Calculated properties

Ag2HgSiSe3Te [Cm, no. 8]; PET-OMat-S (machine-learned potential); volume 28.1 Å³ per atom
LaHfGa2 [Cmmm, no. 65]; HISS; volume 22.2 Å³ per atom
Cr2MoRu [R-3m, no. 166]; PBEsol; volume 12.9 Å³ per atom
Ga3AlSb2PN [Pm, no. 6]; WC; volume 21.1 Å³ per atom
zinc-blende CdTe, ε_biax = -2% in the (110) plane; r2SCAN; volume 34.5 Å³ per atom; vs measured: unstrained CdTe (F-43m): volume 34.01 Å³/atom (diffraction)
Y2VAsO8 [I-4m2, no. 119]; mBEEF; volume 13.4 Å³ per atom
Sc5Co4Pd [P4/mmm, no. 123]; r2SCAN+rVV10 (remark: doubtful: the cells may be in different spin or electronic states, so their differences needn't come from the stated change); volume 15.3 Å³ per atom
half-Heusler TiIrSb, at 2 GPa; r2SCAN; volume 19.0 Å³ per atom
VS2 [P4_2/mnm, no. 136]; PBEsol; volume 16.7 Å³ per atom
Ba3Lu2Se6 [I4/mmm, no. 139]; r2SCAN; volume 33.1 Å³ per atom
CdHgZn2S4 [R3m, no. 160]; PET-MAD-S 1.6+D3(BJ) (machine-learned potential); volume 22.2 Å³ per atom
TiAgAl [Immm, no. 71]; EAM (force field); volume 17.9 Å³ per atom
CsRbAlInO4 [P2/m, no. 10]; r2SCAN; volume 14.8 Å³ per atom
Pt3Cd2 [P-3m1, no. 164]; r2SCAN+SOC; volume 16.6 Å³ per atom
ScAgAu [I4mm, no. 107]; PET-OMat-S (machine-learned potential); volume 18.8 Å³ per atom
Cu4ZrS4 [I-42m, no. 121]; r2SCAN; volume 18.4 Å³ per atom
Ni2Ga2Al [P-3m1], +1% biaxial strain in the (0001) plane; HSE12; volume 13.7 Å³ per atom
CuSn2GaO4 [C2/m, no. 12], under uniaxial strain of +2% in the [001] direction; PBEsol; volume 14.0 Å³ per atom
ordered SnS0.25Te0.75 [R-3m, no. 166]; r2SCAN+SOC; volume 30.1 Å³ per atom
WMoPtAl [F-43m, no. 216]; PBEsol; volume 15.0 Å³ per atom
VNb2CN2 [I4/mmm, no. 139]; PBEsol; volume 10.1 Å³ per atom
PdAl [R-3m, no. 166]; LDA; volume 13.8 Å³ per atom
HgGa4Sb4Te [R3m, no. 160]; PET-OMat-S (machine-learned potential); volume 31.3 Å³ per atom
Sc2AlN3 [Immm, no. 71], at 2 GPa; PET-MAD-S 1.6 (machine-learned potential); volume 10.3 Å³ per atom
AgTaTe3 [Cmcm, no. 63]; PBEsol; volume 24.9 Å³ per atom
CoMn [P4/mmm, no. 123]; PBEsol (remark: doubtful: it relaxed to a cell whose proportions differ from the given one's by over 8%); volume 10.2 Å³ per atom
TiRhCu2 [I4/mmm, no. 139]; PBEsol; volume 12.8 Å³ per atom
Nb2GaB [Cm, no. 8]; HISS; volume 14.9 Å³ per atom
NbAs2 [C2/m, no. 12], ε_biax = +1% in the (001) plane; PBEsol; volume 18.0 Å³ per atom; vs measured: unstrained NbAs2 (C2/m): volume 18.01 Å³/atom (295 K, diffraction)
Zr6Ti4AgPd [I4/mmm, no. 139]; PBEsol; volume 19.2 Å³ per atom
Au3Pd2In [P-6m2]; r2SCAN; volume 17.3 Å³ per atom
BeS [P-3m1]; r2SCAN+rVV10; volume 15.8 Å³ per atom